Calculated properties

| Formula | Space group | System | Theory | Remark | Result | experiment |
|---|---|---|---|---|---|---|
| Co2ZnS4 | Fd-3m, no. 227 | under uniaxial strain of +1% in the [001] direction | DFT (PBEsol) | - | theoretical density 4.816 g/cc; average nearest-neighbor distance ⟨d_NN⟩ 2.246 angstrom; shortest center-to-vertex distance in the S coordination polyhedron 2.234 angstrom; distance from sulfur to the furthest atom in its first coordination sphere 2.319 angstrom; mean lateral strain ε_lat -0.322 % | - |
| Al2PAs | R3m, no. 160 | -2% (0001) biaxial strain | DFT (PBE) | - | out-of-plane strain normal to (0001) 1.021 % | - |
| NiPtSi2 | Pmn21, no. 31 | - | r2SCAN meta-GGA | - | mean density of states in a window of roughly ±0.2 eV centred on E_F 0.271 states/eV per atom | - |
| NiPd5GeSi2 | Amm2, no. 38 | - | BLYP | - | E_f -0.4 eV/atom | - |
| RuZrBa2O6 | Fm-3m, no. 225 | - | MACE-MPA-0 (machine-learned potential) | - | E_f -2.7 eV/atom | - |
| SnGeO4 | P21/c | +1% biaxial strain in the (001) plane | MACE-MPA-0 (machine-learned potential) | - | strain energy E_s 2.102 meV/atom; average of the two in-plane principal stresses (tension taken as positive) 2.978 GPa | - |
| Ge2HfZrO6 | P4mm, no. 99 | - | DFT (PBEsol) | - | hole effective mass (harmonic mean over directions) 0.712 m_e | - |
| GaIn3P2As2 | Cm, no. 8 | under uniaxial strain of +1% in the [010] direction | r2SCAN meta-GGA | - | computed lowest direct band-gap energy E_dir 0.644 eV | - |
| HfSi5N8 | I-4, no. 82 | - | DFT (PBE) | - | E_f -1.0 eV/atom | - |
| 4H-SiC | P63mc | -1.6% biaxial strain in the (0001) plane | PBEsol+D3(BJ) | - | mean atomic volume 10 Å3/atom | unstrained SiC (R3m): volume 10.36 Å³/atom (diffraction) |
| RuB2 | Pmmn | -1.6% uniaxial strain along [100] | DFT-LDA | - | mean density of states in a window of roughly ±0.2 eV centred on E_F 0.201 states/eV per atom | - |
| PtNi | P2, no. 3 | - | MEAM (force field) | - | mean atomic volume 13 Å3/atom | - |
| CoB | Pnma | - | AM05 | doubtful: it includes the strain energy of another functional's geometry | E_f -0.5 eV/atom | - |
| Rb2SiF6 | Fm-3m, no. 225 | under uniaxial strain of -1% in the [111] direction | PET-MAD-S 1.6 (machine-learned potential) | - | strain energy E_s 0.161 meV/atom; σ_uniaxial (tensile > 0) -0.308 GPa | - |
| Pt3Ni3Ge2Si | Pm | -1.5% biaxial strain in the (001) plane | DFT (PBEsol) | - | mean density of states in a window of roughly ±0.2 eV centred on E_F 0.256 states/eV per atom; strain energy E_s 4.215 meV/atom; average of the two in-plane principal stresses (tension taken as positive) -3.318 GPa | - |
| AgNi | R-3m, no. 166 | fixed NiCu cell | AM05 | - | net magnetization 0.1 μB per atom | - |
| MoNi6Si6 | P6/mmm, no. 191 | - | r2SCAN meta-GGA | - | mean atomic volume 12 Å3/atom | - |
| Ga6P2AsSb3 | Pm, no. 6 | - | DFT (PBEsol) | - | lowest optical phonon frequency at Γ (imaginary shown as negative) 38.20 cm⁻¹ | - |
| Ga2Al3PSb4 | R3m | +2% biaxial strain in the (0001) plane, other dimensions held | r2SCAN meta-GGA | - | average nearest-neighbor distance ⟨d_NN⟩ 2.604 angstrom; shortest center-to-vertex distance in the Ga coordination polyhedron 2.664 angstrom; distance from gallium to the furthest atom in its first coordination sphere 2.670 angstrom | - |
| Al2SeS | P-6m2, no. 187 | - | GW (G0W0 from PBE) | - | computed lowest direct band-gap energy E_dir 3.279 eV | - |
| MnGe4Se2Te3 | I4mm, no. 107 | - | PET-OMat-S (machine-learned potential) | - | E_f -0.1 eV/atom | - |
| half-Heusler PtTiGe | F-43m, no. 216 | +0.5% (111) biaxial strain | DFT (PBEsol) | without LO-TO splitting | highest-frequency Γ mode without LO–TO splitting 246 cm⁻¹ | - |
| Zr2CS MAX phase | P63/mmc, no. 194 | - | PET-OMAD-S (machine-learned potential) | - | mean atomic volume 15 Å3/atom | volume 15.12 Å³/atom (diffraction) |
| SnAg2Mn | Fm-3m, no. 225 | - | DFT (PBEsol) | - | mean density of states in a window of roughly ±0.2 eV centred on E_F 0.335 states/eV per atom; average Fermi velocity 6.999 10⁵ m/s; spin polarisation in the vicinity of the Fermi level -36.95 %; max. atomic spin moment m_s 3.866 μB | - |